Simulation summary

Nb<sub>2</sub>MoRu (P4/mmm)
functional: LDA
N(E) within ~0.4 eV of E<sub>F</sub>: 0.591 states/eV per atom

Y<sub>6</sub>Sb<sub>5</sub>Se (C2/m), neutral Va<sub>Y</sub> defect (site 2 of 2), 36-atom host supercell
functional: r²SCAN
N(E) within ~0.4 eV of E<sub>F</sub>: 0.170 states/eV per atom

CuMoO<sub>4</sub>-III
functional: GGA-PBEsol
remark: not the ground state
mean atomic volume: 11.0 Å3/atom
observed: volume 11.13 Å³/atom (diffraction)

hexagonal LaBr<sub>3</sub>, (0001) slab, 6.7-Å-thick slab
functional: r2SCAN+D4
E<sub>surf</sub>: 0.43 J/m^2

La<sub>2</sub>SeF<sub>2</sub>Cl<sub>2</sub> (R-3m), sheet, 1 layer thick
functional: vdW-DF2
E<sub>vac</sub> − E<sub>CBM</sub>: 4.48 eV

beta-MoSi2 (P6222), Nb substituting for Si, 1 in 18
functional: LDA
remark: doubtful: it includes the strain energy of another functional's geometry
substitution energy: 2.40 eV

Ca<sub>4</sub>Mg<sub>3</sub> (R-3), neutral Va<sub>Ca</sub> defect (next to 2 Ca and 6 Mg), 28-site supercell, μ_Ca at the Ca-rich limit
functional: SCAN+rVV10
remark: doubtful: it includes the strain energy of another functional's geometry
formation energy E<sub>f</sub>: 0.84 eV

stannite-type Cu<sub>2</sub>HgSiTe<sub>4</sub>, Pd<sub>Si</sub> defect, 1 in every 4 substituted
functional: r2SCAN+rVV10
substitution energy: 0.55 eV

Ga<sub>3</sub>Al<sub>3</sub>P<sub>5</sub>Sb (P3m1), neutral Va<sub>P</sub> defect (site 1 of 5), 36-atom simulation cell, with respect to the elemental phases
functional: r²SCAN
formation energy E<sub>f</sub>: 4.48 eV

K<sub>5</sub>AuI<sub>4</sub> (I4/mmm), neutral Va<sub>K</sub> defect (next to 4 Au and 2 I), 30-atom simulation cell, with respect to the elemental phases
functional: r²SCAN
formation energy E<sub>f</sub>: 4.04 eV

V<sub>10</sub>Si<sub>6</sub>C (P-31m), W<sub>V</sub> defect (site 3 of 3), 1 in every 20 substituted
functional: optB88-vdW
remark: doubtful: it includes the strain energy of another functional's geometry
substitution energy: 0.58 eV

Sn5Te6 (C2/m), Se substituting for Te (site 1 of 3), 1 in 18
functional: rVV10
substitution energy: -0.26 eV

Sc8P3S4 (C2/m), As substituting for P (site 2 of 2), 1 in 6
functional: HSE
remark: doubtful: it includes the strain energy of another functional's geometry
substitution energy: 0.42 eV

Y3MnAlS7 (P63), Bi substituting for S (site 3 of 3), 1 in 14
functional: PBEsol+DMFT
remark: not the ground state
largest paramagnetic-state d-shell local moment at long times: 4.559 Bohr magnetons
instantaneous d-shell moment (maximum over sites): 4.612 Bohr magnetons

HoVO4 (I41/amd)
functional: HSE
theoretical occupied-unoccupied gap: 0.018 eV
highest spin magnetic moment among all atomic sites: 3.953 Bohr magnetons

PtNiO2, (11-20) film, about 7 Å thick (on the ordered crystal's own axes), with Cr for the outermost Ni
functional: HSE
remark: doubtful: the result may have an error that comes from the set-up or the analysis
highest spin magnetic moment among all atomic sites: 2.451 Bohr magnetons

Pt<sub>2</sub>CuZn (P4/mmm), neutral Zn<sub>Pt</sub> defect, 32-atom simulation cell, with respect to the elemental phases
functional: MACE-MPA-0 (machine-learned potential)
formation energy E<sub>f</sub>: 0.05 eV

Ca<sub>4</sub>Ag<sub>3</sub>PdZn<sub>2</sub> (C2)
functional: optB88-vdW
remark: doubtful: it includes the strain energy of another functional's geometry
ΔH<sub>mix</sub> relative to Ca<sub>2</sub>Pd<sub>2</sub>Zn (Immm) and Ca<sub>2</sub>Ag<sub>2</sub>Zn (Immm): 6.876 meV atom⁻¹

Y<sub>5</sub>HfN<sub>6</sub> (C2/m), (010) slab, 10.1-Å-thick slab
functional: HSE
remark: doubtful: it includes the strain energy of another functional's geometry
E<sub>surf</sub>: 2.13 J/m^2

BeZnCuGaSe<sub>4</sub> (I-4)
functional: r²SCAN
G<sub>Hill</sub>: 36.30 GPa
polycrystalline Young's modulus (Hill): 93.24 GPa
highest Γ-point phonon frequency of the simulation cell: 468.3 cm^-1
Hill-averaged Poisson ratio: 0.284
longitudinal sound speed in the polycrystalline material: 4.802 km s⁻¹
aggregate shear-wave velocity V<sub>S</sub>: 2.637 km s⁻¹

ordered Mg<sub>0.5</sub>Zn<sub>0.5</sub>Se (Cm), neutral Va<sub>Zn</sub> defect (site 3 of 3), 24-atom simulation cell, with respect to the elemental phases
functional: HSE
remark: doubtful: it includes the strain energy of another functional's geometry
formation energy E<sub>f</sub>: 4.31 eV

BaSrLa<sub>8</sub>Mg<sub>2</sub> (I4/mmm)
functional: SevenNet-l3i5 (machine-learned potential)
incompressibility: 25 GPa

MgNiP (P4/nmm), (100) slab, 9.4-Å-thick slab
functional: r²SCAN
N(E) within ~0.2 eV of E<sub>F</sub>: 0.588 states/eV per atom

IrRhZnSi (F-43m), (110) slab, 4.2-Å-thick slab
functional: PBEsol+DMFT
theoretical bandgap: 0.00 eV